Formula & Symmetry & System & Theory & Theoretical band gap E$_g$ [eV] & experimental value \\
\hline
WC-type TaC & P-6m2 & (11-20) surface, 7.6 Å film & DFT-LDA & 0.00 & - \\
Mg-Cd compound Mg$_3$Cd & - & (111)-oriented film, approximately 8 Å thick, with Ag on the outermost Cd sites & revPBE & 0.00 & - \\
ε-indium monoselenide & P$\bar{6}$m2 & 2D slab, 2 monolayers & HSE06@PBE & 1.61 & InSe (P-6m2): optical gap 1.9 eV (film, 2 layers, 300 K, photoluminescence) \\
hexagonal diamond silicon & P6$_3$/mmc & (0001)-oriented surface, H-terminated 15.8 Å slab & HSE06@PBE & 1.23 & bulk Si (4-layer polytype, P63/mmc): band gap 1.2 eV (optical transmission) \\
Cd2HgSTe2 & Imm2 & - & PBE0 & 1.52 & - \\
W2Mo & Cmmm & (100) surface, 9.0 Å film & GGA-PBE & 0.00 & - \\
rutile vanadium dioxide & P4$_2$/mnm & (001)-oriented surface, 5.6 Å slab & revPBE & 0.00 & bulk VO2 (monoclinic, P21/c): optical gap 0.62 eV (semiconducting phase, just below the 340 K transition, optical measurements) \\
Zr$_3$TiSe$_8$ (zirconium titanium selenide) & Pmm2 & 2D slab, 2 monolayers & PBE+D3(BJ) & 0.24 & - \\
tin dioxide (SnO$_2$) & P3$_2$21 & (0001)-oriented surface, 6.4 Å slab & HSE06@PBE & 2.91 & bulk SnO2 (P42/mnm): band gap 3.6 eV (300 K, optical) \\
magnesium oxide (MgO) & Fm$\bar{3}$m & - & PBE0@PBE & 6.92 & band gap 7.8 eV (rock-salt, approximate) \\
GeSiO$_4$ & Cmmm & - & TPSS & 3.45 & - \\
chalcopyrite CuInSe2 & I-42d & (110) surface, 6.2 Å film & r²SCAN & 1.00 & bulk CuInSe2 (chalcopyrite, I-42d): band gap 1.02 eV (300 K) \\
AlB2-type hafnium diboride & P6/mmm & (11$\bar{2}$0)-oriented surface, 6.3 Å slab & DFT-LDA & 0.00 & bulk HfB2 (P6/mmm): band gap 0 eV (a metal, no gap) \\
lanthanum copper oxyselenide (LaCuOSe) & P4/nmm & (100)-oriented surface, 8.0 Å slab & HSE03 & 2.27 & bulk LaCuOSe (P4/nmm): band gap 2.8 eV (powder, diffuse reflectance absorption edge) \\
InSbSe$_3$ & R3m & 2D slab, 2 monolayers & vdW-DF-cx & 0.43 & bulk InSbSe3 (Pnma): band gap 0.92 eV (optical measurement) \\
HfSnS$_2$Se$_2$ & Pm & - & GGA-PBEsol & 0.00 & - \\